Simulation summary

wolframite-type NiMoO4, -3% biaxial strain in the (001) plane | HSE06 hybrid DFT (remark: not the ground state) | largest spin moment on one atom: 1.726 μB | energy relative to the unstrained cell: 17.65 meV/atom | mean in-plane stress, positive in tension: -9.269 GPa; vs observed: unstrained NiMoO4 (C2/m): ordered moment = 1.62 μB (for Ni, 1.5 K, neutron powder diffraction)
Hf2RhAu3 (space group P4mm), -0.5% uniaxial strain along [110] | DFT (PBEsol) | volume: 17 Å³/atom
Mn1 Sn2 (space group No. 140) | DFT (PBEsol) | density of states within about 0.4 eV of the Fermi level: 0.615 states/eV per atom | spin polarisation near the Fermi level: -27.54 % | largest spin moment on one atom: 2.208 μB; vs observed: ordered moment = 2.33 μB (tetragonal, for Mn, 4.2 K)
Al1 Au1 Se2 (space group No. 122) | PET-MAD-S 1.6 (machine-learned potential) | volume: 24 Å³/atom
Ta2NbIr (space group P4/mmm) | DFT (PBEsol) | theoretical band gap: 0.0 eV
Rb2CaMgAs2 (space group P-4m2) | N12 | volume: 31 Å³/atom
As4 Be1 Mg1 Pb2 (space group No. 82) | TM (remark: doubtful: it includes the strain energy of another functional's geometry) | energy of formation: 0.0 eV/atom
Co1 Fe2 Ni1 Pd2 (space group No. 99) | DFT (PBEsol) | transverse speed of sound in a polycrystal: 3.066 km/s | elastic Debye temperature: 442.1 K
ordered Ge0.75Si0.25O2 (space group No. 148) | PET-OMat-S (machine-learned potential) | mean lattice thermal conductivity at 300 K: 11.88 W/(m K) | lattice thermal conductivity across the c axis at 300 K: 12.22 W/(m K) | lattice thermal conductivity along the c axis at 300 K: 11.21 W/(m K) | mean lattice thermal conductivity at 300 K with a single isotope of each element: 12.20 W/(m K)
C2 Nb1 V2 (space group No. 15) | r2SCAN meta-GGA | phonon-limited resistivity at 300 K: 27 μΩ cm
Pb1 Rh4 Si3 Y4 (space group No. 107) | HSE06 hybrid DFT | density of states within about 0.4 eV of the Fermi level: 0.427 states/eV per atom
Au1 Bi1 Cs1 Rb1 (space group No. 40) | mBEEF | mean electron mass: 0.24 m_e
Pd1 Ta2 Zn2 Zr1 (space group No. 107) | vdW-DF-C09 | density of states within about 0.4 eV of the Fermi level: 0.852 states/eV per atom
Ag1 As1 Y1 (space group No. 194) | TPSS | energy of formation: -0.7 eV/atom
Mg1 S2 Se1 Sn2 (space group No. 139), on the lattice of MgPb2S2Se | PBE0 | theoretical band gap: 1.8 eV
ordered GaAs0.6Sb0.4 (space group No. 119), on the lattice of In5As3Sb2 | revPBE0 | theoretical smallest direct gap: 0.483 eV; vs observed: GaAs0.6Sb0.4 (alloy, F-43m): band gap = 0.95 eV (298 K, E0 transition; flash-evaporated films and bulk samples, optical measurement)
WZn2Ga (space group P4/mmm) | HSE12s+SOC (remark: without LO-TO splitting) | top optical phonon: 228 cm-1
pseudocubic Si3P4 (space group No. 215) | DFT-LDA | volume: 18 Å³/atom
Hf1 Pt1 S3 Se1 (space group No. 8) | rVV10 | volume: 22 Å³/atom
Al3 N8 Sc4 Y1 (space group No. 160) | PET-MAD-S 1.6 (machine-learned potential) | elastic constant C44: 149.5 GPa | Poisson's ratio (Hill average): 0.207 | longitudinal speed of sound in a polycrystal: 9.528 km/s | transverse speed of sound in a polycrystal: 5.793 km/s | elastic Debye temperature: 869.4 K
Cu4 In1 La1 (space group No. 216), +2% biaxial strain in the (001) plane | DFT (PBEsol) | energy relative to the unstrained cell: 5.040 meV/atom | mean in-plane stress, positive in tension: 2.369 GPa
rocksalt NbC | BEEF-vdW (remark: without LO-TO splitting) | top optical phonon: 512 cm-1; vs observed: zone-centre TO phonon = 17 THz (zone-centre optical mode, TO and LO not distinguished)
In2Al2N3As (space group C2), on the lattice of In2Al2N3P | HSE03 | theoretical band gap: 0.8 eV
Ag1 Cu1 Hf2 (space group No. 123) | PET-OMAD-S (machine-learned potential) | energy of formation: 0.0 eV/atom